Calculated properties

Compound, Symmetry, System, Functional, Remark, Result, lab value
orthorhombic ordered Nb0.5Ta0.5Mo2, Cmm2, -, DFT (PBEsol), -, enthalpy of formation -0.07 eV atom⁻¹, -
monoclinic InZnCuSe3, Cm, -, DFT-LDA, -, bulk modulus K 69 GPa, -
trigonal VMgCaI6, P312, +1% biaxial strain in the (0001) plane, DFT-LDA, -, largest local magnetic moment (spin contribution) 2.485 μB, -
ZrGeO4, Cmmm, -3% biaxial strain in the (001) plane, GAM, -, average volume per atom 11.1 Å^3/atom, unstrained ZrGeO4 (I41/a): volume 10.41 Å³/atom (diffraction)
In2Ga3N5, Imm2, -, DFT-LDA, doubtful: it includes the strain energy of another functional's geometry, enthalpy of formation -0.51 eV atom⁻¹, -
trigonal Zr2HfS2Se4, P3m1, at 6 GPa, MACE-MPA-0+D3(BJ) (machine-learned potential), -, lowest zone-center optical phonon frequency (negative if imaginary) 32.89 cm^-1, -
Cu2SnBr6, R-3, at 4 GPa, HSE06+D3, -, calculated energy gap 1.78 eV, -
YNiSb, F-43m, -, PET-OMat-S (machine-learned potential), -, enthalpy of formation -0.90 eV atom⁻¹, -
trigonal ZnMo2, P-3m1, -, HSE06 hybrid DFT, -, enthalpy of formation 0.08 eV atom⁻¹, -
PtPd2, Cmcm, -, AM05, -, D(E) averaged from about 0.2 eV below to about 0.2 eV above E_F 1.981 states/eV per atom, -
cubic AlCa2AsO6, Fm-3m, on the lattice of Sr2AlAsO6, HSE06 hybrid DFT, -, calculated energy gap 3.28 eV, -
ScZr2MgN, P4/mmm, +2.4% biaxial strain in the (001) plane, MGGAC, -, D(E) averaged from about 0.2 eV below to about 0.2 eV above E_F 0.475 states/eV per atom, -
orthorhombic BiHgNa2, Cmcm, -, SevenNet-0 (machine-learned potential), doubtful: it relaxed to a cell whose proportions differ from the given one's by over 8%, average volume per atom 30.3 Å^3/atom, -
RbKPdH2, I4mm, -, PET-OMAD-S (machine-learned potential), without LO-TO splitting, ω_max(Γ) 1668 cm^-1, -
monoclinic Bi3ScLu5Te3, Cm, -, DFT (PBEsol), -, average volume per atom 27.3 Å^3/atom, -
Li3BiS4, I-42m, -, DFT (PBEsol), without LO-TO splitting, ω_max(Γ) 402 cm^-1, -
δ-SnAu, -, -, HSE12, -, lowest zone-center optical phonon frequency (negative if imaginary) 52.78 cm^-1, -
tetragonal Al2TlMn, I4/mmm, -, r2SCAN meta-GGA, not the ground state, D(E) averaged from about 0.2 eV below to about 0.2 eV above E_F 0.474 states/eV per atom; avg. Fermi velocity v_F 7.745 10⁵ m/s; spin polarization ratio near the Fermi energy -22.86 %; largest local magnetic moment (spin contribution) 3.844 μB, -
rhombohedral AlLuY2S6, R3, -, DD-r²SCANH, -, calculated energy gap 3.63 eV, -
orthorhombic ordered Sc0.75Al0.25N, Amm2, -, HSE06 hybrid DFT, doubtful: the cell and its end members may not have kept one structure, energy relative to the composition-weighted average of AlN and ScN in their P42/mnm forms 68.55 meV atom⁻¹, -
tetragonal AgRu4Nb3, I4/mmm, on the lattice of Nb3Ru4Cu, HSE06 hybrid DFT, -, calculated energy gap 0.00 eV, -
CsBrI2, R-3m, -, r2SCAN meta-GGA, -, enthalpy of formation -1.09 eV atom⁻¹, -
monoclinic PbSrBa2TeS3, Pm, -, DFT (PBEsol), -, bulk modulus K 42 GPa, -
rhombohedral Sc2SiTe, R-3m, -, WC, -, D(E) averaged from about 0.2 eV below to about 0.2 eV above E_F 0.209 states/eV per atom; avg. Fermi velocity v_F 5.576 10⁵ m/s, -